Calculated properties

* InTlF6 (R-3, #148): SOGGA11 (remark: doubtful: it relaxed to a cell whose proportions differ from the given one's by over 8%) calculated band-gap energy 2.90 eV
* CeCoSb2 (P4/nmm): MS1 density of states N(E) averaged over approximately EF ± 0.2 eV 1.050 states/eV per atom, spin polarisation in the vicinity of the Fermi level 27.29 %, maximum spin magnetic moment on a single atom 1.238 Bohr magnetons
* K5AgO2Te (P4/mmm): mBJ calculated minimum direct energy gap 3.159 eV
* CsHgInCl6 (P312, #149): PBEsol lowest zone-center optical phonon frequency (negative if imaginary) 35.39 1/cm, ε∞ (isotropic average) 2.955, polarization-averaged long-wavelength refractive index 1.719
* cubic perovskite KNbO3, at 4 GPa: PET-MAD-S 1.6+D3(BJ) (machine-learned potential) volume 12.4 Å3/atom; vs measured: KNbO3 (P4mm) at ambient pressure: volume = 12.98 Å³/atom (diffraction)
* PbS (Cmcm, #63), at 2 GPa: HSE06+BSE median energy of optical transitions 3.199 eV
* In4GeS3 (I4/mmm), at 1 GPa: r2SCAN volume change -1.415 %
* MnRu5Si4 (P4/mmm, #123): PBEsol (remark: not the ground state) lowest zone-center optical phonon frequency (negative if imaginary) 53.68 1/cm
* NbSnS2Se2 (C2/m, #12): LDA density of states N(E) averaged over approximately EF ± 0.2 eV 0.419 states/eV per atom
* HfPtGe (P63mc, #186): PET-MAD-S 1.6 (machine-learned potential) (remark: without LO-TO splitting) ω_max(Γ) 215 1/cm
* HfZrTi2S4Se4 (C2/m, #12): SCAN+rVV10 volume 22.3 Å3/atom
* Co2Pt (P-3m1, #164): PBEsol+SOC density of states N(E) averaged over approximately EF ± 0.2 eV 0.884 states/eV per atom, maximum spin magnetic moment on a single atom 1.746 Bohr magnetons, maximum absolute local orbital moment 0.087 Bohr magnetons
* TlGaF6 (R-3, #148): QSGW calculated band-gap energy 8.26 eV
* brookite TiO2 (Pbca), -1.5% biaxial strain in the (001) plane: r2SCAN cell parameter a 5.073 Å, unit-cell parameter b 9.057 Å, lattice constant c 5.540 Å, volumetric mass density 4.168 g/cm^3, mean nearest-neighbor separation 1.878 Å, shortest Ti–neighbor distance in the first coordination shell 1.865 Å; vs measured: TiO2 (Pbca): a = 5.138 Å (single crystal, 298 K, single-crystal X-ray diffraction, on the paper's own axes); unstrained TiO2 (brookite, Pbca): density = 4.17 g/cm³ (given as relative density)
* Mo5Cr3 (P4/mmm): PET-OMat-S (machine-learned potential) formation energy 0.07 eV atom⁻¹
* SrHfTeO6 (P312), on the lattice of SrPtTeO6: LDA calculated minimum direct energy gap 3.058 eV